Li₃BN₂ in C2/m; r²SCANh; volume: 9 Å³/atom [experiment: Li3BN2 (P42/mnm): volume = 9.45 Å³/atom (diffraction)]
BaFeO₂ in C2/c; r²SCAN+U; volume: 17 Å³/atom